1. (010)-oriented In2AsSb surface (C2/m), 10.1 Å film: HSE06 electron work function 4.6 eV
2. MnPt5As (P4/mmm): HSE06 DOS near E_F (about ±0.4 eV) 0.332 states/eV per atom, electron spin polarization in an energy window around E_F 10.82 %, largest on-site spin moment 4.415 μB
3. (101)-oriented CaLaCo4As4 surface (P4/mmm), 11.1 Å film: PBEsol DOS near E_F (about ±0.2 eV) 0.714 states/eV per atom, electron spin polarization in an energy window around E_F 13.88 %, largest on-site spin moment 0.469 μB
4. PbFe2HfO6 (Pmn21): MACE-MPA-0 (machine-learned potential) (remark: not the ground state) wavenumber of the lowest-lying optical phonon at the Brillouin zone centre (negative if imaginary) 66.09 cm-1
5. (0001)-oriented Mg2PdAl surface (P6_3/mmc), 12.9 Å film: r2SCAN (remark: doubtful) DOS near E_F (about ±0.2 eV) 0.328 states/eV per atom
6. (101)-oriented Ti2MoGa2 surface (P4/mbm), 12.1 Å film: r2SCAN surface energy per unit area 2.2 J/m2
7. Ag2CdSnS3Se (Cm), Hg at the Ag position (Hg_Ag), 1 in 8: r2SCAN lattice parameter a 8.319 Å, lattice parameter b 8.232 Å, unit-cell edge length c 7.304 Å, ⟨d_NN⟩ (dopant site, 4-fold coordination) 2.614 Å, atomic volume change ΔΩ/Ω_0 1.456 %
8. Pd2Te2SeS, B at the Se position (B_Se) in a sheet, 1 in 4: optPBE-vdW (remark: doubtful: it includes the strain energy of another functional's geometry) ΔE_sub 2.5 eV
9. RbAg3Te2 (C2/m): PBEsol shortest interatomic distance 2.725 Å
10. (101)-oriented CeRuAsO surface (P4/nmm), 10.8 Å film: PBEsol mean NN distance 2.336 Å, height difference between the highest and lowest nuclei in the film 10.28 Å, shortest interatomic distance 2.237 Å
11. Ca4LuB3O10 (Cm), neutral B vacancy (V_B) (site 2 of 2), 36-atom cell: DD-RSH-CAM (remark: doubtful) calculated widest DOS gap near the Fermi level E_F 4.664 eV
12. Y3Al4Ge2 (P31m), Sb at the Ge position (Sb_Ge), 1 in 6: vdW-DF2 (remark: doubtful: it includes the strain energy of another functional's geometry) ΔE_sub 0.5 eV
13. Ag2In3 (C2/m): rev-vdW-DF2 DOS near E_F (about ±0.2 eV) 0.365 states/eV per atom
14. Zr3PdCu2Al3 (P-62m), Zn substituting for Cu, 1 in 12: HSE06 DOS near E_F (about ±0.4 eV) 0.378 states/eV per atom
15. Hf6CoZn2 (P-62m): MACE-MPA-0 (machine-learned potential) stiffness matrix element C44 53.98 GPa, Poisson's ratio from the Hill-averaged bulk and shear moduli 0.329
16. WRu2Ni (P4/mmm): EV93 DOS near E_F (about ±0.4 eV) 0.709 states/eV per atom
17. (001)-oriented LiCaAs surface (Pnma), 3.9 Å film: PBEsol ionisation energy 2.7 eV
18. Fe3Pt (P6_3/mmc): PET-OMat-S (machine-learned potential) V/N 13 Å^3/atom; vs expt.: Fe3Pt (Pm-3m): volume 12.97 Å³/atom (diffraction)
19. (110)-oriented Mg2NbPd3 surface (P4/mmm), 8.2 Å film: LDA (remark: doubtful: it includes the strain energy of another functional's geometry) surface energy per unit area 1.8 J/m2
20. SrLaAgS2Te (Cmcm), neutral Te interstitial (Te_i), 36-atom cell, from the pure elements: vdW-DF-C09 (remark: doubtful: it includes the strain energy of another functional's geometry) E_form 0.9 eV
21. WCr8 (I4/mmm), (110) surface, 6.1 Å film: WC DOS near E_F (about ±0.2 eV) 1.182 states/eV per atom
22. (001)-oriented TiMnSb surface (P4/nmm), 18.1 Å film: PBEsol DOS near E_F (about ±0.2 eV) 0.542 states/eV per atom
23. beta-Sr2SiO4 (P2_1/c), Cd at the Si position (Cd_Si), 1 in 4: SevenNet-0 (machine-learned potential) ΔE_sub 10.1 eV
24. W5Mo3 (R32): r²SCAN+SOC (remark: doubtful) DOS near E_F (about ±0.2 eV) 0.376 states/eV per atom